Calculated properties

[DFT (PBEsol)] Cd4 Zr5 (#123): density = 8.04 g/cm³, energy above competing phases = 31 meV/atom, states at Fermi level = 0.98 per eV per atom
[DFT (r2SCAN)] Nd1 Pb1 Pt1 (#189): shear modulus = 44 GPa, Young's modulus = 116 GPa
[DFT (r2SCAN)] Hf2 La1 N10 Ta2 Y3 (#6), (031) surface (remark: may be polar): surface energy = 1.8 J/m2
[r²SCAN+rVV10] B2 In1 Mo1 Nb1 (#63): magnetic moment = 0.0 μB/atom
[r²SCAN+D4] Sb2TeSe2 (Pnma): density = 5.86 g/cm³, energy above competing phases = 24 meV/atom
[DFT (r2SCAN)] Li1 Ni2 Pr2 (#127) (remark: 4f moments left out): magnetic moment = 0.0 μB/atom
[DFT (r2SCAN)] C1 O2 Ta2 Ti1 (#6): formation energy = -1.7 eV/atom
[DFT (r2SCAN)] Sc2Mo6N9 (P63/mcm): formation energy = -1.0 eV/atom
[DFT (r2SCAN)] Al4 N5 Ta1 (#156), (11-21) surface (remark: may be polar): surface energy = 2.2 J/m2
[r²SCAN+rVV10] Ba8Sb5I (I-4): shear modulus = 18 GPa, Young's modulus = 45 GPa
[DFT (r2SCAN)] LiCu5Mg3Zn4Al4Se16 (P1): density = 4.60 g/cm³, energy above competing phases = 36 meV/atom, cohesive energy = 3.51 eV/atom
[DFT (r2SCAN)] ordered Hf0.8Ti0.2N (#166), dilute-limit O incorporation: heat of solution of O on N's site = -4.25 eV, heat of solution of O on N's site at saturation = 0.99 eV, change of volume by one atom of O on N's site = 1.0 Å³
[r²SCAN+U+rVV10] β-Li3VO4: volume = 10 Å³/atom [expt.: volume 10.65 Å³/atom (diffraction)]
[r²SCAN+U+rVV10] Cu5 N1 O5 (#2): density = 5.63 g/cm³, energy above competing phases = 99 meV/atom
[HSE06+D3] Cl1 H1 Hg2 S2 (#11): formation energy = -0.3 eV/atom
[DFT (r2SCAN)] LiLaPd6B (P4/nmm), (101) surface: surface energy = 1.3 J/m2
[DFT (r2SCAN)] Re3 Ta1 Zr2 (#166), (20-25) surface: work function = 3.7 eV
[DFT (r2SCAN)] Ag1 O6 Pd3 (#65): magnetic moment = 0.1 μB/atom
[DFT (r2SCAN)] Li1 O7 V6 (#148): shear modulus = 97 GPa, Young's modulus = 247 GPa
[r²SCAN+rVV10] C6H12P6O2N8Cl6 (#2): depth of the self-trapped hole's level = 1.45 eV, hole self-trapping energy = 0.46 eV
[DFT (r2SCAN)] Bi1 Ga1 O6 Te1 (#149), (0001) surface (remark: may be polar): surface energy = 2.2 J/m2
[DFT (r2SCAN)] Lu2Mg3O6 (C2/c): magnetic moment = 0.0 μB/atom
[DFT (r2SCAN)] Al1 B1 Cu1 N4 P1 (#82), (112) surface (remark: may be polar): surface energy = 2.1 J/m2
[hybrid DFT (HSE06)] LiAlTa2WO10 (P-421m): calculated least direct gap = 4.54 eV
[DFT (r2SCAN)] Al1 F7 Hf1 (#14), (100) surface: surface energy = 0.7 J/m2
[DFT (r2SCAN)] Re1 Si10 W4 (#87): formation energy = -0.3 eV/atom
[r²SCAN+rVV10] Mo1 N5 Ta2 (#63): density = 8.78 g/cm³, energy above competing phases = 146 meV/atom, cohesive energy = 6.75 eV/atom, states at Fermi level = 0.24 per eV per atom
[hybrid DFT (HSE06)] elpasolite Cs2NaLaI6: formation energy = -1.7 eV/atom
[r²SCAN+rVV10] As6 Hg1 K2 O15 (#143): volume = 13 Å³/atom
[DFT (r2SCAN)] Ca1 Hf3 N4 (#194): shear modulus = 164 GPa, Young's modulus = 397 GPa
[hybrid DFT (HSE06)] KSbTe2 (R-3m): calculated least direct gap = 1.66 eV, calculated band gap with spin-orbit coupling = 1.03 eV
[DFT (r2SCAN)] Co4Ge3As (P-1), (001) surface: adsorption energy of H by r2SCAN = -0.39 eV, adsorption energy of S by r2SCAN = -1.13 eV, adsorption energy of H less that of S by r2SCAN = 0.75 eV